Calculated properties

With r²SCAN+rVV10, we obtain for Sc$_4$GeSe$_3$ (Pm$\bar{3}$m, No. 221) a modulus of rigidity (G) of 58 GPa and an elastic modulus of 143 GPa. With r²SCAN, we obtain for NbZrN (P4/nmm, No. 129) a modulus of rigidity (G) of 104 GPa and an elastic modulus of 268 GPa. Calculations on La2Zr2O7 (Fd-3m) with r²SCAN+rVV10 yield a modulus of rigidity (G) of 90 GPa and an elastic modulus of 231 GPa. In experiments on La2Zr2O7 (Fd-3m), the shear modulus is 94.2 GPa (pyrochlore, ceramic, 298 K, fully dense value, ultrasonic pulse-echo) and the Young's modulus is 239 GPa (powder). Calculations on cinnabar mercury(II) telluride with r²SCAN yield a modulus of rigidity (G) of 10 GPa and an elastic modulus of 23 GPa. In experiments on HgTe (F-43m), the shear modulus is 14.7 GPa and the Young's modulus is 39.4 GPa (290 K, Hill average from single-crystal stiffnesses). With r²SCAN, we obtain for LaPdCu (P-6m2) a modulus of rigidity (G) of 16 GPa and an elastic modulus of 44 GPa. Calculations on Zn$_7$Ni$_5$Zr (Imm2, No. 44) with r²SCAN yield a modulus of rigidity (G) of 63 GPa and an elastic modulus of 164 GPa. Calculations on antiperovskite ZnNi$_3$N with r²SCAN yield a modulus of rigidity (G) of 76 GPa and an elastic modulus of 204 GPa. With r²SCAN, we obtain for AgAlGeSe4 (I-4) a modulus of rigidity (G) of 19 GPa and an elastic modulus of 47 GPa. Calculations on ordered Hg$_{0.25}$Cd$_{0.75}$Se (P$\bar{4}$m2, No. 115) with GGA-PBEsol yield a modulus of rigidity (G) of 15 GPa and an elastic modulus of 41 GPa. Calculations on V$_5$Li$_9$Si$_2$O$_{16}$ (P$\bar{1}$, No. 2) with r²SCAN+U yield a modulus of rigidity (G) of 84 GPa and an elastic modulus of 207 GPa. Calculations on V$_4$RaO$_8$ (C2/m, No. 12) with r²SCAN+U yield a modulus of rigidity (G) of 33 GPa and an elastic modulus of 86 GPa. Calculations on Ag6GeO4(SO4) (I41/amd) with r²SCAN yield a modulus of rigidity (G) of 21 GPa and an elastic modulus of 59 GPa.